When Co2Ni2Pt (I4/mmm) is calculated with DFT-r2SCAN, the volume is 12 Å^3/atom.
When Pb2Er3Dy3B2 (R-3m) is calculated with DFT-r2SCAN, the volume is 25 Å^3/atom.
When Mg12LuLiSe13S (P3m1) is calculated with r²SCAN+rVV10, the volume is 21 Å^3/atom.
We ran DFT-r2SCAN on RuK4Ge (P4/nmm) and found that its volume is 52 Å^3/atom.
We ran r²SCAN+rVV10 on TmSbTe (P4/nmm) and found that its volume is 27 Å^3/atom.
When ferroelectric LiTaO3 (R3c) is calculated with DFT-r2SCAN, the volume is 11 Å^3/atom. Measurements on it find a volume of 10.56 Å³/atom (diffraction).
We ran DFT-HSE06 on WBi2O6 (P2/c) and found that its volume is 15 Å^3/atom. In experiments on WBi2O6 (Pca21), the volume is 13.55 Å³/atom (diffraction).
We ran DFT-HSE06 on CuNb3O8 (P21/c) and found that its volume is 12 Å^3/atom. As measured, CuNb3O8 (P21/c) has a volume of 11.67 Å³/atom (diffraction).
When alpha-Sb2Te3 is calculated with rev-vdW-DF2, the volume is 33 Å^3/atom. Experimentally, it has a volume of 31.97 Å³/atom (302 K, diffraction).
We ran r²SCAN+U on CdV2O6 (Pbcn) and found that its volume is 11 Å^3/atom. As measured, CdV2O6 (C2/m) has a volume of 12.01 Å³/atom (diffraction).
We ran DFT-r2SCAN on Ti3N2S2 (P-3m1) and found that its volume is 13 Å^3/atom.
We ran HSE06+D3 on MgSbSe2I (P21/m) and found that its volume is 28 Å^3/atom.
When Ag2HgSiO4 (Fmm2) is calculated with DFT-r2SCAN, the volume is 14 Å^3/atom.
When Ir8V3NbSc4Sb8 (P-4) is calculated with DFT-r2SCAN, the volume is 20 Å^3/atom.
We ran r²SCAN+rVV10 on PtSrH4 (Immm) and found that its volume is 12 Å^3/atom.
When CdCuKTe2 (Pnma) is calculated with DFT-r2SCAN, the volume is 29 Å^3/atom.
When AlIn4Li2As3Se4 (I-4m2) is calculated with r²SCAN+rVV10, the volume is 26 Å^3/atom.
When SnRu3W5Ti (P4/nmm) is calculated with DFT-r2SCAN, the volume is 15 Å^3/atom.
We ran DFT-r2SCAN on Ag2GaBSe4 (I-4) and found that its volume is 22 Å^3/atom.
We ran DFT-r2SCAN on LuNa7SeS (P3m1) and found that its volume is 33 Å^3/atom.
We ran r²SCAN+U on NbV3O20P4 (I4) and found that its volume is 12 Å^3/atom.
When Tc2Mo4SnSe8 (P-1) is calculated with r²SCAN+rVV10, the volume is 21 Å^3/atom.
When ordered ZnTe0.5S0.5 (Pna21) is calculated with r²SCANh, the volume is 24 Å^3/atom.
We ran r²SCAN+rVV10 on Bi8PbSb4As3 (R3m) and found that its volume is 32 Å^3/atom.